DFT results

* BiGa4Sb3 (space group P-43m, #215): DFT-PBE volume 30.8 Å³ per atom
* Ge (space group I4/mmm): DFT (r2SCAN) volume 24.2 Å³ per atom; vs measured: Ge (Fd-3m): volume = 22.63 Å³/atom (diffraction)